First-principles data

With PBEsol+D3(BJ), we obtain for AlGaPAs (Pmm2, #25) (biaxially strained by +1% in the (001) plane, cell otherwise fixed) a computed electronic band gap of 1.27 eV.
With GW (G₀W₀@PBE), we obtain for anatase TiO2 (I41/amd, #141) (P = 4 GPa) a computed electronic band gap of 3.57 eV. When TiO2 (anatase, I41/amd) at ambient pressure is measured, the band gap is 3.2 eV (bulk).
Calculations on K2NiF4-type SnSr2O4 (I4/mmm, #139) (biaxially strained by +1.5% in the (001) plane, cell otherwise fixed) with HSE06@PBE yield a computed electronic band gap of 3.89 eV. In the lab, unstrained SnSr2O4 (Cmce) shows an optical gap of 4.6 eV (roughly, at an unstated temperature, by optical absorption).
With PBEsol, we obtain for Pb2P2O7 (P21/c, #14) (+3% biaxial strain parallel to (001)) a computed electronic band gap of 3.84 eV.